DFT results

Compound, Space group, lab value, Functional, Formation energy [eV/atom]
double perovskite EuBa2SbO6, -, -, PBE0, -2.58
rocksalt indium monotelluride, -, InTe (I4/mcm): formation enthalpy = -17.2 kcal/mol (298 K), DFT-PBEsol, -0.28
sodium tetrahydroborate, P42/nmc, NaBH4 (Fm-3m): formation enthalpy = -0.3258 eV/atom (298 K), MS2, -0.41
chalcopyrite magnesium silicon phosphide, -, -, OFR2, -0.45
tetragonal spinel LiZnNbO4, P4322, -, r2SCANh, -2.49
magnesium thiogallate, C2/c, -, HSEsol, -1.06
B2 YIr, Pm-3m, "formation enthalpy = -132 kJ/mol (powder, direct synthesis calorimetry at 1473 K)", SCAN, -0.94
Heusler Rh2MnSn, Fm-3m, -, optB88-vdW, -0.39